compound & space group & case & functional & average volume per atom [A^3/atom] & experiment \\
\hline
Li6O2ClBr & P4/mmm & - & SevenNet-0 (machine-learned potential) & 12.3 & - \\
tetragonal ordered Mg$_{0.5}$Hg$_{0.5}$S & P$\bar{4}$m2 & - & DFT-LDA & 23.5 & - \\
trigonal TiSiC$_2$ & P3m1 & (0001)-plane biaxial strain: +3% & MACE-MPA-0+D3(BJ) (machine-learned potential) & 12.1 & - \\
rhombohedral Y$_2$InGaO$_6$ & R3 & at 12 GPa & DFT (r2SCAN) & 12.0 & - \\
rutile tungsten dioxide & - & - & DFT (PBEsol) & 11.0 & WO2 (P21/c): volume = 11.09 Å³/atom (diffraction) \\
trigonal NiAg$_2$In & P3m1 & at 4 GPa & PET-OMat-S (machine-learned potential) & 16.8 & - \\
tetragonal PbCaZr$_2$O$_6$ & P4/mmm & - & SCAN & 14.1 & - \\
orthorhombic bismuth phosphate & Cmcm & - & DFT (PBEsol) & 13.3 & BiPO4 (P21/m): volume = 13.44 Å³/atom (diffraction) \\
trigonal Ta$_3$Nb$_3$V$_2$N$_8$ & P3m1 & (0001)-plane biaxial strain: -2.4% & MACE-MPA-0 (machine-learned potential) & 10.1 & - \\
AlIn2GaN2As2 & P2 & - & MACE-MPA-0 (machine-learned potential) & 18.8 & - \\
rhombohedral Ta$_5$Al$_2$C$_3$ & R$\bar{3}$m & - & DFT (r2SCAN) & 13.7 & - \\
tetragonal ordered CdSe$_{0.25}$Te$_{0.75}$ & I$\bar{4}$2m & - & Stillinger-Weber (force field) & 32.3 & - \\
MnP-type nickel monosilicide & Pnma & -0.5% strain applied along the [010] axis & AM05 & 11.7 & unstrained NiSi (Pnma): volume = 12.15 Å³/atom (diffraction) \\
cubic Lu$_4$PdCd & F$\bar{4}$3m & - & DFT (PBEsol) & 23.8 & - \\
monoclinic Zn$_2$Al$_5$ & C2/m & (001)-plane biaxial strain: +3% & DFT (PBE) & 16.9 & - \\
Hg5Se2Te3 & I-4m2 & - & Stillinger-Weber (force field) & 31.4 & - \\
CuPt-ordered In$_{0.5}$Ga$_{0.5}$Sb & - & +1% strain applied along the [11$\bar{2}$0] axis & DFT (PBEsol) & 31.7 & - \\
rhombohedral ordered Sn$_{0.25}$Si$_{0.25}$Ge$_{0.5}$ & R3m & (0001)-plane biaxial strain: +2.4% & MACE-MPA-0 (machine-learned potential) & 26.1 & - \\
B2 ZrRu & - & at 5 GPa & PET-OMAD-S (machine-learned potential) & 16.4 & ZrRu (Pm-3m) at ambient pressure: volume = 17.21 Å³/atom (diffraction) \\
trigonal TiMo$_2$ & P$\bar{3}$m1 & - & MACE-MPA-0 (machine-learned potential) & 15.8 & - \\
monoclinic InGa$_2$Al$_2$As$_5$ & Cm & - & revTPSS & 23.9 & - \\
tetragonal RbPb$_2$I$_5$ & I4/mcm & (110)-plane biaxial strain: +1.5% & PBE+D3(BJ) & 39.9 & - \\
monoclinic TiTaAl$_6$ & C2/m & (001)-plane biaxial strain: -2% & PET-OMat-S (machine-learned potential) & 15.5 & - \\
trigonal HfZrCN & P3m1 & - & PET-OMAD-S (machine-learned potential) & 12.4 & - \\